DFT results

Formula  Symmetry  System  Functional  Remark  Result  lab value
SrB₂MnO₆  R-3  N substituting for O (NO), site fraction 1/24  DFT-PBEsol  -  theoretical largest energy gap near the Fermi level 0.587 eV; theoretical ε(lowest unoccupied) − ε(highest occupied) 0.587 eV  -
MgZrTiO5  Cmc21  Sb substituting for Ti, 1 in 6  GW (G₀W₀@HSE06)  -  theoretical largest energy gap near the Fermi level 3.161 eV; theoretical ε(lowest unoccupied) − ε(highest occupied) 2.007 eV  -
kieserite-type H₂MnSeO₅  -  Bi substituting for Mn (BiMn), site fraction 1/4  DFT-HSE06  not the ground state  theoretical largest energy gap near the Fermi level 2.110 eV; theoretical ε(lowest unoccupied) − ε(highest occupied) 2.110 eV; total spin magnetic moment of the cell 16 μB; highest spin magnetic moment among all atomic sites 4.431 μB  -
1T-TiS2  P-3m1  Co substituting for Ti, 1 in 9  DFT-HSE06  -  theoretical largest energy gap near the Fermi level 0.613 eV; theoretical ε(lowest unoccupied) − ε(highest occupied) 0.000 eV  undoped TiS2 (C6 (CdI2 type), P-3m1): optical gap = 0.7 eV (298 K, near-stoichiometric, slightly Ti-rich)
SnGe4SiN8  I-4  -  DFT-HSE06  -  theoretical largest energy gap near the Fermi level 3.260 eV; theoretical ε(lowest unoccupied) − ε(highest occupied) 3.260 eV  -
In₈PAs₇  Amm2  -  evGW0@r2SCAN  -  theoretical largest energy gap near the Fermi level 0.265 eV; theoretical ε(lowest unoccupied) − ε(highest occupied) 0.265 eV  -
Sr₂MnTe₂F₂  P-4m2  Cu substituting for Mn (CuMn), site fraction 1/4  HSEsol  -  theoretical largest energy gap near the Fermi level 1.997 eV; theoretical ε(lowest unoccupied) − ε(highest occupied) 0.000 eV; total spin magnetic moment of the cell 4 μB; highest spin magnetic moment among all atomic sites 4.505 μB  -
Ga₃PAs₂  C222₁  neutral antisite P on the As sublattice (PAs) (site 2 of 2), 24 atoms per supercell  mBEEF  -  theoretical largest energy gap near the Fermi level 1.396 eV; theoretical ε(lowest unoccupied) − ε(highest occupied) 1.396 eV  -
MgCd₇S₄Se₄  P1  neutral interstitial Cd (Cdᵢ), 32 atoms per supercell  DFT-PBEsol  -  theoretical largest energy gap near the Fermi level 0.560 eV; theoretical ε(lowest unoccupied) − ε(highest occupied) 0.000 eV  -
SrBiO₂Br  P2₁/m  -  HISS  -  theoretical largest energy gap near the Fermi level 5.080 eV; theoretical ε(lowest unoccupied) − ε(highest occupied) 5.080 eV  -
orthorhombic LaYO3  Pnma  H substituting for O (4-fold site), 1 in 24  DFT-PBEsol  -  theoretical largest energy gap near the Fermi level 3.458 eV; theoretical ε(lowest unoccupied) − ε(highest occupied) 0.403 eV  -
Mg₂Cd₄Hg₂AsTe₇  P1  intermediate pair configuration  DFT-PBEsol  -  theoretical largest energy gap near the Fermi level 0.641 eV; theoretical ε(lowest unoccupied) − ε(highest occupied) 0.000 eV  -
low cristobalite (SiO₂)  -  -  DD-PBE0  -  theoretical largest energy gap near the Fermi level 10.41 eV; theoretical ε(lowest unoccupied) − ε(highest occupied) 10.41 eV  SiO2 (amorphous, fused silica): band gap = 9.0 eV (298 K)
plumboselite (Pb₃SeO₅)  -  -  DD-r2SCANH  -  theoretical largest energy gap near the Fermi level 4.208 eV; theoretical ε(lowest unoccupied) − ε(highest occupied) 4.208 eV  -
PtPdS₄  P2₁/c  neutral antisite Pt on the Pd sublattice (PtPd), 24 atoms per supercell  r2SCAN+rVV10  -  theoretical largest energy gap near the Fermi level 0.513 eV; theoretical ε(lowest unoccupied) − ε(highest occupied) 0.513 eV  -
In₅Al₃P₂As₆  Cm  Te substituting for P (TeP) (next to 2 Al and 2 In), site fraction 1/4  DFT-HSE06  -  theoretical largest energy gap near the Fermi level 0.995 eV; theoretical ε(lowest unoccupied) − ε(highest occupied) 0.000 eV  -
K2AgCuTe2  P-6m2  Pb substituting for Ag, 1 in 4  DFT-HSE06  doubtful: a missing or small moment may come from starting with too little spin, or none  theoretical largest energy gap near the Fermi level 1.186 eV; theoretical ε(lowest unoccupied) − ε(highest occupied) 0.000 eV; total spin magnetic moment of the cell 0.250 μB; highest spin magnetic moment among all atomic sites 0.062 μB  -
YCu₂BiO₂Se₂  P4mm  P substituting for Se (PSe) (site 1 of 2), site fraction 1/8  DFT-HSE06  -  theoretical largest energy gap near the Fermi level 0.673 eV; theoretical ε(lowest unoccupied) − ε(highest occupied) 0.000 eV; highest spin magnetic moment among all atomic sites 0.188 μB  -
CaAgAsO₄  I-4  Sr substituting for Ca (SrCa), site fraction 1/4  EV93  -  theoretical largest energy gap near the Fermi level 2.107 eV; theoretical ε(lowest unoccupied) − ε(highest occupied) 2.107 eV  -
CaCdI4  C2/m  neutral I-on-Ca antisite, 36-atom cell  r2SCANh  -  theoretical largest energy gap near the Fermi level 1.395 eV; theoretical ε(lowest unoccupied) − ε(highest occupied) 1.278 eV; total spin magnetic moment of the cell 3 μB; highest spin magnetic moment among all atomic sites 1.054 μB  -
Mg₂SiO₄  Cmc2₁  Bi substituting for Mg (BiMg) (4-fold site), site fraction 1/20  DFT-HSE06  -  theoretical largest energy gap near the Fermi level 2.915 eV; theoretical ε(lowest unoccupied) − ε(highest occupied) 1.937 eV; total spin magnetic moment of the cell 1 μB; highest spin magnetic moment among all atomic sites 0.103 μB  undoped Mg2SiO4 (forsterite, olivine, Pnma): band gap = 8.8 eV (approximate)
lanarkite-type Pb₂MoO₅  -  H substituting for O (HO) (site 3 of 4), site fraction 1/20  DFT (LDA)  doubtful  theoretical largest energy gap near the Fermi level 2.281 eV  undoped Pb2MoO5 (C2/m): band gap = 4.25 eV (single crystal, optical absorption edge)
K₂PbSn₂Se₄  C2/m  Ge substituting for Sn (GeSn), site fraction 1/12  DFT-HSE06  -  theoretical largest energy gap near the Fermi level 1.110 eV; theoretical ε(lowest unoccupied) − ε(highest occupied) 1.110 eV  -
Pb6SeTe5  Pmmm  -  DFT-HSE06  -  theoretical largest energy gap near the Fermi level 0.905 eV; theoretical ε(lowest unoccupied) − ε(highest occupied) 0.905 eV  -